Calculated properties

* AlGaSSe, free-standing 2D crystal, two layers, turned 180°, Se over Se: HISS calculated energy band gap 2.50 eV
* La2S3 [P2_1/m, no. 11]: QSGW calculated energy band gap 2.22 eV; vs measured: La2S3 (phase not stated): band gap 3.0 eV
* Ag2AlGaO4 [P-6m2, no. 187], 2 + 2 superlattice: TPSSh calculated energy band gap 1.84 eV
* AlIrTa3Zr3 [R3, no. 146], 1 + 1 superlattice: WC calculated energy band gap 0.00 eV
* Cu3AsSe4 [P-43m]: r²SCAN calculated energy band gap 0.00 eV; vs measured: Cu3AsSe4 (I-42m): band gap 0.88 eV (298 K)
* CoPt2Al2 [Imm2]: r²SCAN calculated energy band gap 0.00 eV
* NTa [P6_3/mmc, no. 194]: r²SCAN calculated energy band gap 0.00 eV; vs measured: NTa (ε, hexagonal B35): band gap 0 eV (a metal, no gap)
* InNb [R-3m, no. 166]: r²SCAN calculated energy band gap 0.00 eV
* wurtzite-derived Mg2N3P: RS-DDH calculated energy band gap 5.75 eV; vs measured: optical gap 5.0 eV (at an unstated temperature, by diffuse reflectance spectroscopy)
* Ag2GaInO4 [P2/m, no. 10], 1 + 1 superlattice: r2SCANh calculated energy band gap 1.53 eV
* Nb3Ru2V3 [C2/m, no. 12], 2 + 2 superlattice: OFR2 calculated energy band gap 0.00 eV
* Ba2BiH2Mg2Sb [P2_1/m, no. 11], 2 + 2 superlattice: HSE06 calculated energy band gap 1.34 eV
* Cu2InNi2Sb [P-4m2, no. 115], 2 + 2 superlattice: r²SCAN calculated energy band gap 0.00 eV
* Ni4Si [Cmmm, no. 65]: WC calculated energy band gap 0.00 eV
* AsNb2P [Cm, no. 8]: AM05 calculated energy band gap 0.00 eV
* CdFe3 [Pm-3n, no. 223]: PBEsol+DMFT calculated energy band gap 0.00 eV
* Mg2RuIrZn2 [Amm2], 1 + 1 superlattice: PBEsol+DMFT calculated energy band gap 0.00 eV
* In2O, free-standing 2D crystal, two layers, turned 180°, In over a deeper In: HSE06 calculated energy band gap 0.00 eV
* Rb2Pt3Se2S2 [Fmm2], 1 + 1 superlattice: optB88-vdW calculated energy band gap 1.01 eV
* AlNbO4 [Fd-3m, no. 227]: BLYP calculated energy band gap 4.49 eV
* Cd3Tm [Pm-3m, no. 221]: r²SCAN calculated energy band gap 0.00 eV
* Al2AsSb [Cmmm, no. 65], 1 + 1 superlattice: sX-LDA calculated energy band gap 1.24 eV
* CuPt-ordered AlGaAs2 [R3m]: LC-ωPBE calculated energy band gap 6.15 eV
* CsTbS2 [R-3m]: B1WC (remark: doubtful: the k-points may have missed a band edge, or a crossing of bands) calculated energy band gap 2.97 eV
* BaMgBiH [P4/nmm]: DD-r2SCANH calculated energy band gap 1.44 eV
* GeS4Si [P-3m1, no. 164], 2 + 2 superlattice: HSE06+D3 calculated energy band gap 1.47 eV
* Co2HfSiGe [P4/mmm], 2 + 2 superlattice: r²SCAN calculated energy band gap 0.00 eV
* Pt3Ta2Zn3 [Pmc2_1, no. 26], 2 + 2 superlattice: HSE06 calculated energy band gap 0.00 eV
* Ge2Pt [Fm-3m, no. 225]: HSE06 calculated energy band gap 0.00 eV; vs measured: Ge2Pt (Pnnm): band gap 0 eV (metallic, no gap)
* K2Na2PoTe [P4/nmm, no. 129], 2 + 2 superlattice: sX-LDA calculated energy band gap 1.63 eV
* Pb4Cd2Se3S3 [Pmmm], 1 + 1 superlattice: LC-ωPBE+SOC calculated energy band gap 4.14 eV
* AuAlS2 [P3m1]: LMBJ calculated energy band gap 1.86 eV